First-principles data

crystal; space group; case; experiment; method; remark; result
Ag3Mg2SbO6; C2/m; -; -; r2SCANh; -; net magnetization 0.0 μB/atom
LiReO4; P-1; -; -; r2SCAN; -; volume 14 Å³ per atom
CsRbBa3RhTa3O13; Cmcm; -; -; r2SCAN+rVV10; -; "mass per unit volume 7.69 g cm⁻³; energy relative to competing phases 5 meV/atom; cohesive energy E_c 6.39 eV atom⁻¹"
Y2ZrO5; Cmcm; -; -; HSE06; -; calculated minimum direct band gap 5.95 eV
AgTi3Se6; P-31m; (0001) surface; -; r2SCAN; -; vacuum work function 4.2 eV
KAgHfTe2S; Pnma; elements: metals; -; r2SCAN; -; E_form of the lowest-energy stoichiometric antisite pair 1.61 eV
BaLa3GeN2; Cmcm; -; -; r2SCAN; -; "mass per unit volume 6.12 g cm⁻³; energy relative to competing phases 111 meV/atom; cohesive energy E_c 4.97 eV atom⁻¹; density of states at the Fermi level 0.33 per eV per atom"
Bi3AsO6; C2/m; -; -; r2SCAN; -; "mass per unit volume 8.08 g cm⁻³; energy relative to competing phases 73 meV/atom; cohesive energy E_c 3.92 eV atom⁻¹"
PbBiTe3; R3m; -; -; RPBE; on (0001); "E_pzc from RPBE 0.54 V; RPBE electric double-layer capacitance 13.8 μF/cm²"
Si2O3Cl2; C2; -; -; r2SCAN+rVV10; -; ΔH_f -2.5 eV atom⁻¹
Ag3NbS4; Pmn2_1; -; -; r2SCAN; -; "mass per unit volume 4.83 g cm⁻³; energy relative to competing phases 9 meV/atom; cohesive energy E_c 3.91 eV atom⁻¹"
KBa3SiS3; Pban; (021) surface; -; r2SCAN; -; surface formation energy 0.4 J m⁻²
Rb2K2Bi2Si2O7(CO3)2; C2; -; -; r2SCAN; -; "vertical energy spacing from the valence band edge to the next band below 0.05 eV; closest approach in energy of the top valence band to the next lower band around the VBM 0.04 eV; magnitude of the exchange splitting of the valence band edge 0.00 eV"
YbGaAlSe2S2; P4; (110) surface; -; r2SCAN; -; vacuum work function 5.1 eV
La2Pd2O5; P4_2/m; substitutional N impurity at the O site (N_O); -; the study of a defect (r2SCAN, along one configuration coordinate); -; "RT width of the acceptor PL band 0.41 eV; defect Huang-Rhys factor S 11.0"
NbGaSi; Cmcm; -; -; r2SCAN; -; bulk elastic modulus 159 GPa
cubic Sr2Si; -; -; Sr2Si (Pnma): formation enthalpy -119.1 kJ/mol (powder, 298 K, Knudsen effusion mass spectrometry and weight loss); HSE06; -; ΔH_f -0.4 eV atom⁻¹
Rb3VSe4; Pnma; (100) surface; -; r2SCAN+rVV10; -; surface formation energy 0.3 J m⁻²
Sc3V2Mn4N3; I4/mmm; -; -; r2SCAN; -; "maximum local magnetic moment 3.72 μ_B; net magnetization 0.00 T; magnitude of the spin polarisation P at the Fermi energy 0.00 %"
AcCoSi; P2_13; -; -; r2SCAN; -; "modulus of rigidity (G) 35 GPa; Young's modulus (Y) 94 GPa"
Au3TaSe4; P-43m; interstitial H; -; r2SCAN+rVV10, against HSE06's band edges; -; "donor CTL below the CB minimum 0.98 eV; acceptor CTL w.r.t. VBM 0.32 eV; deepest defect transition level, from the nearer of the VBM and CBM 0.32 eV; H⁺ interstitial formation energy at the valence band edge 1.37 eV"
BaIr2GeSi; P4/nmm; -; -; r2SCAN; -; volume 21 Å³ per atom
Fe2Rh3Al; P-3m1; -; -; r2SCAN; -; net magnetization 1.5 μB/atom
V16Cd8C11; R-3m; (0001) surface; -; PET-MAD; -; ΔE_ads of undissociated H2O (relaxed and computed with an ML potential) -0.35 eV
β-CdP2; P43212; neutral Cd vacancy, Cd-rich; -; r2SCAN; -; energy of formation 3.0 eV
TiGaAl2; I4/mmm; (110) surface; -; r2SCAN; -; surface formation energy 1.8 J m⁻²
GeAsS3Cl; P-3; -; -; HSE06+D3; -; calculated energy band gap 3.4 eV
K2Sn3O7; P-1; -; -; r2SCAN+rVV10; -; volume 16 Å³ per atom
ReCo; P-6m2; -; -; r2SCAN; -; "maximum local magnetic moment 1.49 μ_B; net magnetization 0.00 T; magnitude of the spin polarisation P at the Fermi energy 0.00 %; energy advantage of parallel spin alignment over the best alternative arrangement -23 meV per magnetic atom"
Sr5Ca2Mg4O5N4; R3m; -; -; r2SCAN; -; volume 15 Å³ per atom
Sr2WO5; P2_1/c; -; Sr2WO5 (Pna21): band gap 4.0 eV (powder, UV-vis diffuse reflectance); HSE06; -; "calculated minimum direct band gap 4.03 eV; calculated SOC-corrected band gap 4.02 eV; mass per unit volume 5.12 g cm⁻³; energy relative to competing phases 90 meV/atom"
chalcopyrite BeSiSb2; -; (116) surface; -; r2SCAN+rVV10; -; surface formation energy 0.9 J m⁻²